First-principles data

SmAsSe (P4/nmm) was studied in PBEsol, where its lattice parameter along the a axis equals 3.960 angstrom, its unit-cell edge length c equals 8.577 angstrom, its density equals 7.512 g cm⁻³, its mean nearest-neighbour distance equals 2.853 angstrom, its minimum first-shell distance around Sm equals 2.880 angstrom and its longest Sm–X distance (X = first-shell neighbor) equals 3.144 angstrom.

cobalt nickel vanadium selenide (CoNiV₄Se₈) (P-1) (pressurized to 10 GPa) was studied in r2SCAN, where its lattice parameter along the a axis equals 6.426 angstrom, its cell parameter along the b axis equals 6.583 angstrom, its unit-cell edge length c equals 6.633 angstrom, its density equals 7.251 g cm⁻³, its mean nearest-neighbour distance equals 2.377 angstrom and its minimum first-shell distance around Ni equals 2.375 angstrom.

Within r2SCAN, Pb3SnMgTe5 (R3m) (-1% uniaxial strain along [11-20]) is found to have a lattice parameter along the a axis of 4.513 angstrom, a unit-cell edge length c of 55.75 angstrom, a density of 7.150 g cm⁻³, a mean nearest-neighbour distance of 3.156 angstrom, a minimum first-shell distance around Mg of 3.012 angstrom and a longest Mg–X distance (X = first-shell neighbor) of 3.103 angstrom.

Within r2SCAN, intermetallic W₂Pt₂AgAu (Imma) is found to have a lattice parameter along the a axis of 3.951 angstrom, a cell parameter along the b axis of 3.959 angstrom, a unit-cell edge length c of 24.75 angstrom, a density of 18.23 g cm⁻³ and a mean nearest-neighbour distance of 2.739 angstrom.

Within r2SCAN, Nb6MnMg (Pm-3) (-1.6% uniaxial strain along [111]) is found to have a lattice parameter along the a axis of 5.155 angstrom, a density of 7.720 g cm⁻³, a mean nearest-neighbour distance of 2.573 angstrom, a minimum first-shell distance around Mn of 2.826 angstrom, a longest Mn–X distance (X = first-shell neighbor) of 2.893 angstrom and an average lateral strain of 0.714 %.

C₁₀H₈N₂S (P-1) (pressurized to 3 GPa) was studied in r²SCAN+D3(BJ), where its lattice parameter along the a axis equals 5.312 angstrom, its cell parameter along the b axis equals 7.557 angstrom, its unit-cell edge length c equals 9.979 angstrom, its density equals 1.717 g cm⁻³, its mean nearest-neighbour distance equals 1.166 angstrom and its minimum first-shell distance around H equals 1.075 angstrom. In the lab, C10H8N2S (P-1) shows a = 5.628, b = 8.359, c = 10.3 Å (120 K, X-ray diffraction, on the paper's own axes).

C11b Cr₂Al (I4/mmm) (pressurized to 4 GPa) was studied in r2SCAN, where its lattice parameter along the a axis equals 2.913 angstrom, its unit-cell edge length c equals 8.568 angstrom, its density equals 5.984 g cm⁻³, its mean nearest-neighbour distance equals 2.429 angstrom, its minimum first-shell distance around Cr equals 2.345 angstrom and its longest Cr–X distance (X = first-shell neighbor) equals 2.345 angstrom. When Cr2Al (C11b, I4/mmm) at ambient pressure is measured, a = 3.005, c = 8.648 Å. When Cr2Al (I4/mmm) at ambient pressure is measured, the density is 5.633 g/cm³ (X-ray).

Within r2SCAN, Zr2CoGe2 (C2/m) (at 20 GPa) is found to have a lattice parameter along the a axis of 9.575 angstrom, a cell parameter along the b axis of 3.830 angstrom, a unit-cell edge length c of 9.278 angstrom, a density of 8.499 g cm⁻³, a mean nearest-neighbour distance of 2.427 angstrom and a minimum first-shell distance around Co of 2.237 angstrom.

Within r2SCAN, intermetallic Pd₄AuCuSn₄ (Pm) ([010] axis strained uniaxially by +1.2%) is found to have a lattice parameter along the a axis of 5.525 angstrom, a cell parameter along the b axis of 4.512 angstrom, a unit-cell edge length c of 7.624 angstrom, a density of 10.15 g cm⁻³, a mean nearest-neighbour distance of 2.653 angstrom and a minimum first-shell distance around Pd of 2.569 angstrom.

Al8N4AsP3 (Cm) (+0.75% uniaxial strain along [010]) was studied in HSE06, where its lattice parameter along the a axis equals 11.07 angstrom, its cell parameter along the b axis equals 6.915 angstrom, its unit-cell edge length c equals 8.307 angstrom, its density equals 3.078 g cm⁻³, its mean nearest-neighbour distance equals 2.019 angstrom and its minimum first-shell distance around N equals 1.903 angstrom.

Sr₂MnZnO₂SeS (P3m1) was studied in HSE06, where its lattice parameter along the a axis equals 4.001 angstrom, its unit-cell edge length c equals 23.78 angstrom, its density equals 4.417 g cm⁻³ and its mean nearest-neighbour distance equals 2.193 angstrom.

HfZr4Se5Te5 (P3m1) was studied in r²SCAN+rVV10, where its lattice parameter along the a axis equals 3.887 angstrom, its unit-cell edge length c equals 32.50 angstrom, its density equals 6.154 g cm⁻³, its mean nearest-neighbour distance equals 2.773 angstrom, its minimum first-shell distance around Te equals 2.865 angstrom and its longest Te–X distance (X = first-shell neighbor) equals 2.916 angstrom.

Sb₂Te₃ (R-3c) ([1-100] axis strained uniaxially by -2%) was studied in r2SCAN, where its lattice parameter along the a axis equals 7.699 angstrom, its unit-cell edge length c equals 21.89 angstrom, its density equals 5.327 g cm⁻³, its mean nearest-neighbour distance equals 2.874 angstrom, its longest Sb–X distance (X = first-shell neighbor) equals 3.521 angstrom and its average lateral strain equals 4.848 %. Experimentally, unstrained Sb2Te3 (tetradymite, R-3m) has a density of 6.44 g/cm³.

Within HSE06+D3, C₈H₄N₂ (P2₁/c) is found to have a lattice parameter along the a axis of 3.919 angstrom, a cell parameter along the b axis of 6.962 angstrom, a unit-cell edge length c of 11.87 angstrom, a density of 1.331 g cm⁻³, a mean nearest-neighbour distance of 1.147 angstrom and a lattice angle β of the conventional cell of 99.37 deg. When C8H4N2 (P21/c) is measured, a = 3.868, b = 7.08, c = 12.127 Å (single crystal, 293 K, single-crystal diffraction, on the paper's own axes).

ordered Sr₂InZn₃Sn₁.₅Ge₂.₅ (Fmm2) (biaxial ε∥ = -1.5%, (001) plane) was studied in r2SCAN, where its lattice parameter along the a axis equals 9.027 angstrom, its cell parameter along the b axis equals 9.133 angstrom, its unit-cell edge length c equals 21.94 angstrom, its density equals 6.211 g cm⁻³, its mean nearest-neighbour distance equals 2.763 angstrom and its minimum first-shell distance around Zn equals 2.465 angstrom.

vanadium iron carbide (VFe₂C) (Pna2₁) was studied in PBEsol, where its lattice parameter along the a axis equals 5.011 angstrom, its cell parameter along the b axis equals 4.462 angstrom, its unit-cell edge length c equals 6.622 angstrom, its density equals 7.833 g cm⁻³, its mean nearest-neighbour distance equals 1.979 angstrom and its minimum first-shell distance around C equals 1.927 angstrom.

barium titanium zirconium oxide (BaTi₂ZrO₆) (P4/mmm) was studied in r2SCAN, where its lattice parameter along the a axis equals 3.935 angstrom, its unit-cell edge length c equals 7.707 angstrom, its density equals 5.850 g cm⁻³ and its mean nearest-neighbour distance equals 2.081 angstrom.

Within r2SCAN, K₄CuAgSbBi (Cm) is found to have a lattice parameter along the a axis of 8.183 angstrom, a cell parameter along the b axis of 10.60 angstrom, a unit-cell edge length c of 6.299 angstrom, a density of 4.006 g cm⁻³, a mean nearest-neighbour distance of 3.075 angstrom and a lattice angle β of the conventional cell of 91.81 deg.

Within r2SCAN, ordered Sn₀.₂₅Ge₀.₇₅Te (Pmmm) (pressurized to 1 GPa) is found to have a lattice parameter along the a axis of 4.260 angstrom, a cell parameter along the b axis of 6.046 angstrom, a unit-cell edge length c of 8.550 angstrom, a density of 6.387 g cm⁻³, a mean nearest-neighbour distance of 2.985 angstrom and a minimum first-shell distance around Ge of 2.945 angstrom.

LaTeO (Cmce) (+0.5% biaxial strain in the (001) plane) was studied in r2SCAN, where its lattice parameter along the a axis equals 14.19 angstrom, its cell parameter along the b axis equals 6.390 angstrom, its unit-cell edge length c equals 6.325 angstrom, its density equals 6.546 g cm⁻³, its mean nearest-neighbour distance equals 2.556 angstrom and its minimum first-shell distance around O equals 2.436 angstrom.

TiNi3Ge2 (P63/mmc) was studied in r2SCAN, where its lattice parameter along the a axis equals 4.005 angstrom, its unit-cell edge length c equals 10.86 angstrom, its density equals 8.129 g cm⁻³ and its mean nearest-neighbour distance equals 2.425 angstrom.

HfTiS2Se2 (P-3m1) was studied in r²SCAN+D3(BJ), where its lattice parameter along the a axis equals 3.584 angstrom, its unit-cell edge length c equals 11.84 angstrom, its density equals 5.650 g cm⁻³, its mean nearest-neighbour distance equals 2.545 angstrom, its minimum first-shell distance around Hf equals 2.629 angstrom and its longest Hf–X distance (X = first-shell neighbor) equals 2.629 angstrom.

Within r2SCAN, intermetallic YZnPb (P6₃/mmc) (biaxial ε∥ = -2.25%, (11-20) plane) is found to have a lattice parameter along the a axis of 4.469 angstrom, a unit-cell edge length c of 15.92 angstrom, a density of 8.560 g cm⁻³, a mean nearest-neighbour distance of 2.808 angstrom, a minimum first-shell distance around Zn of 2.695 angstrom and a longest Zn–X distance (X = first-shell neighbor) of 2.946 angstrom.

Within r²SCAN+D3(BJ), Zr₃S₂Se₂Te₂ (P3m1) (P3m1 ordering, 21% unlike pairs) is found to have a lattice parameter along the a axis of 3.722 angstrom, a unit-cell edge length c of 20.32 angstrom, a density of 5.117 g cm⁻³ and a mean nearest-neighbour distance of 2.695 angstrom.